Calculations on TaNd3O4Cl6 (P63/m) with r2SCAN+rVV10 (remark: 4f moments left out) yield a net magnetization of 0.00 Bohr magnetons per atom.
Calculations on YAl3N4 (yttrium aluminum nitride) (Cm) with r²SCAN yield a net magnetization of 0.00 Bohr magnetons per atom.
Calculations on Ti4Zn3Ga (Pmmm) with r²SCAN yield a site magnetic moment (max.) of 0.82 Bohr magnetons, a volume magnetization μ0M of 0.00 T, a magnitude of the spin polarisation of the Fermi-level density of states of 0.00 % and an energy by which FM order is favored over the best competing order of -8 meV per magnetic atom.
With r2SCAN+rVV10, we obtain for the (011) facet of Hf3AlN (hafnium aluminum nitride) (Cmcm) a specific surface energy of 2.38 J/m².
With r²SCAN, we obtain for Ca3MgSn2O8 (calcium magnesium tin oxide) (C2/c) an enthalpy of formation of -2.55 eV per atom.
With the study of a defect (r2SCAN, against HSE06's band edges), we obtain for the point defect N_i in Ca3Mg2Cu2P4 (calcium magnesium copper phosphide) (P-3m1) a ΔEf of the defect at midgap under optimal growth conditions for its formation of 1.91 eV and an interstitial formation energy at mid-gap (elemental reference) of 0.71 eV.
Calculations on Ag2CuCoO4 (silver copper cobalt oxide) (P2/m) with PBE0 yield a V/N of 11.3 Å³ per atom.
With r2SCAN+U, we obtain for Na2CrF4 (P21/c) (remark: the magnetic order is undecided) a site magnetic moment (max.) of 3.09 Bohr magnetons, a volume magnetization μ0M of 0.53 T and an energy by which FM order is favored over the best competing order of 1 meV per magnetic atom.
Calculations on intermetallic Nb2Fe3Ir (P63/mmc) with r²SCAN yield a site magnetic moment (max.) of 2.71 Bohr magnetons, a volume magnetization μ0M of 0.00 T, a magnitude of the spin polarisation of the Fermi-level density of states of 0.00 % and an energy by which FM order is favored over the best competing order of -64 meV per magnetic atom.
With a search for hops corrected in HSE06 (with a learned potential, which alone relaxed some or all structures), we obtain for NbNi2BO6 (Pnma) a lowest barrier to long-range interstitial Cu migration with the HSE06 hybrid functional of 0.885 eV.
With the study of doping limits (r2SCAN+rVV10, against HSE06's band edges), we obtain for h-BN (P63/mmc) an n-type pinning energy below the CBM of -0.20 eV and a p-type pinning level E_pin − E_VBM of -0.69 eV.
Calculations on orthorhombic MnGeN2 with r2SCANh yield a calculated E_gap of 2.58 eV. Experimentally, it has a band gap of 2.5 eV (powder, diffuse reflectance).